{"formula": "cubic Zr2C", "sg": "Fd-3m", "xc": "DFT (PBEsol)", "formation enthalpy [eV per atom]": -0.71}
{"formula": "MnCoGe(10-10)", "sg": "P6_3/mmc", "case": "t_film = 13.9 Å", "xc": "HISS", "remark": "doubtful", "electron work function [eV]": 4.80}
{"formula": "indium monosulfide (InS)", "sg": "Pnnm", "case": "C_S, C doping level: 12.5%", "xc": "hybrid DFT (HSE06)", "calculated widest band gap in the vicinity of the Fermi level [eV]": 1.442, "calculated energy gap between occupied and unoccupied states [eV]": 0.743, "observed": "undoped InS (orthorhombic, Pnnm): band gap = 2.11 eV (single crystal, 10 K, optical absorption)"}
{"formula": "CoPtCu4", "sg": "P-3m1", "xc": "optPBE-vdW", "remark": "doubtful: it includes the strain energy of another functional's geometry", "formation enthalpy [eV per atom]": 0.04}